DFT results

When a 2D slab of 3R-molybdenum(IV) sulfide (3L) is calculated with PBE+rVV10L, the theoretical VBM–CBM gap is 1.19 eV.

When the orthorhombic zirconium oxide (100) surface [Pca2₁] (thickness t = 5.3 Å) is calculated with DFT (LDA) (remark: doubtful: the cells may differ in a second way, such as a distortion that only some of them made, so their differences needn't come from the stated change), the theoretical VBM–CBM gap is 3.65 eV. Experiment gives bulk ZrO2 (phase not stated) a band gap of 5.8 eV.

When the (11-20) surface of Ga5P4As [R3m] (3.9 Å film) is calculated with DFT-r2SCAN, the theoretical VBM–CBM gap is 2.04 eV. In experiments on bulk Ga5P4As (alloy, F-43m), the band gap is 2.2 eV (300 K).

We ran PBE0@PBE on the (10-10) surface of wurtzite GaP [P63mc] (6.6 Å film) and found that its theoretical VBM–CBM gap is 2.87 eV. When GaP (wurtzite, P63mc) is measured, the band gap is 2.13 eV (nanostructure, 4 K).

We ran HSE03 on Si3Ge2Sn [P3m1] and found that its theoretical VBM–CBM gap is 0.52 eV.

We ran DFT-HSE06 on trigonal ordered Sn₀.₅Si₀.₅O₂ [P321] and found that its theoretical VBM–CBM gap is 4.17 eV.

We ran HSE06@PBE on the c-boron nitride (110) surface (thickness t = 9.0 Å) and found that its theoretical VBM–CBM gap is 3.78 eV. When bulk BN (zincblende, F-43m) is measured, the band gap is 6.4 eV (300 K, indirect).

We ran DFT-r2SCAN on a 2D slab of MnP₂SnSe₅S and found that its theoretical VBM–CBM gap is 1.18 eV.

We ran DFT (LDA) on the tetragonal silver pertechnetate (001) surface [I4₁/a] (thickness t = 11.1 Å) and found that its theoretical VBM–CBM gap is 1.03 eV.

We ran r2SCAN+rVV10 on a 2D slab of rhombohedral TaSTe [R3m] (2L) and found that its theoretical VBM–CBM gap is 0.00 eV.

When ScTaPb4 [F222] is calculated with DFT-r2SCAN, the theoretical VBM–CBM gap is 0.00 eV.

When rock-salt calcium monotelluride [Fm3̄m] is calculated with DFT-PBEsol, the theoretical VBM–CBM gap is 1.35 eV. When it is measured, the optical gap is 4.1 eV.